- β-gallium(II) sulfide (P6₃/mmc), -0.75% strain applied along the [0001] axis: PBEsol on HSE06 bands with spin–orbit coupling isotropic average of the electron mobility at T = 300 K 47.39 cm²/(V s), μn (∥ stress, 300 K) 32.31 cm²/(V s), mean electron mobility transverse to the applied stress at 300 K 54.93 cm²/(V s), one-third of the trace of the hole mobility tensor at 300 K 73.93 cm²/(V s), μh along the stress axis at 300 K 173.1 cm²/(V s), average hole mobility perpendicular to the stress at 300 K 24.34 cm²/(V s); vs measured: unstrained GaS (P63/mmc): electron mobility = 12 cm²/(V s) (Hall mobility), hole mobility = 80 cm²/(V s) (295 K)
- rhombohedral PbMgSeTe (R3m): SCAN (remark: doubtful: it includes the strain energy of another functional's geometry) heat of formation -0.79 eV atom⁻¹
- trigonal CsScCdBr₆ (P312): LDA atomic volume 35.5 A^3/atom
- rhombohedral KF₃ (R3̄m): PET-MAD-S 1.6 (machine-learned potential) atomic volume 14.7 A^3/atom